formula; space group; case; functional; remark; volume [Å³/atom]; measured
β-quartz SiO₂; -; biaxially strained by -2% in the (11-20) plane; r2SCAN+D4; -; 13; unstrained SiO2 (P6222): volume = 13.23 Å³/atom (diffraction)
ZrTi3N4; Pm-3m; +1% uniaxial strain along [001]; GFN1-xTB (tight binding); -; 9; -
CuCo₅S₈; F-43m, cubic; biaxially strained by -0.5% in the (111) plane; PET-OMat-S (machine-learned potential); -; 15; -
Au₂NiSn; Fm-3m, cubic; -; DFT-LDA; -; 16; -
RuNbO4; Cmmm; -1.2% biaxial strain in the (001) plane; MACE-MPA-0 (machine-learned potential); -; 12; -
BaSrHf₂O₆; Fm-3m, cubic; -; DFT (PBEsol); -; 14; -
Ga₄NPAs₂; R3m, rhombohedral; -; MACE-MPA-0 (machine-learned potential); -; 20; -
InGaSbN₃; I4mm, tetragonal; -; DFT (PBE); -; 14; -
alpha-cristobalite GeO2; P41212; -0.5% uniaxial strain along [110]; DFT (PBEsol); -; 15; unstrained GeO2 (P42/mnm): volume = 9.26 Å³/atom (diffraction)
Mg2SSe; P4/mmm; -0.75% uniaxial strain along [110]; r2SCAN meta-GGA; -; 19; -
CuAu-type InGaAs₂; -; biaxially strained by +1.5% in the (001) plane; PBE+D3(BJ); -; 26; -
Pb₂CGe; P-4m2, tetragonal; -; PET-OMat-S (machine-learned potential); -; 26; -
InGaN₂; Cm, monoclinic; -; DFT (PBEsol); -; 13; -
Ge8S3Se2Te3; C2/m; at 6 GPa; SevenNet-l3i5 (machine-learned potential); -; 21; -
SrCu₂N₂; P2/m, monoclinic; biaxially strained by -1.5% in the (010) plane; DFT (PBE); -; 14; -
MnGeO₃; R3c, rhombohedral; under an applied pressure of 7.5 GPa; PBEsol+U; not the ground state; 10; MnGeO3 (Pbca) at ambient pressure: volume = 12.20 Å³/atom (diffraction)